Calculated properties

ordered ZnS0.5Se0.5 (P3m1, trigonal), biaxial ε∥ = -4.5%, (0001) plane by HSE06@PBE -> calculated band gap 2.38 eV
ordered Ge0.2Si0.8C (P3m1, trigonal), at the lattice parameters of SnSi4C5 by GFN1-xTB (tight binding) -> calculated band gap 2.20 eV
MgZn2S2Se (P3m1, trigonal) by HSE06@PBE -> calculated band gap 2.60 eV
RuCu2Al6 (P-3m1, trigonal) by rVV10 -> calculated band gap 0.00 eV
PbTi2SnO6 (P4/mmm) by DFT (PBE) -> calculated band gap 1.03 eV
ordered W0.5Mo0.5SSe (Cm, monoclinic), biaxial ε∥ = +1.5%, (100) plane by r2SCAN+D3(BJ) -> calculated band gap 0.82 eV [lab value: W0.5Mo0.5SSe (alloy, P63/mmc): optical gap = 1.74 eV (nanostructure, UV-Vis absorbance)]
LuGaSn (Imma) by DFT (r2SCAN) -> calculated band gap 0.00 eV
6H-CdI2 (P-3m1), -1.5% biaxial strain in the (0001) plane by PBE+D3(BJ) -> calculated band gap 2.08 eV [lab value: unstrained CdI2 (phase not stated): band gap = 3.1 eV (bulk)]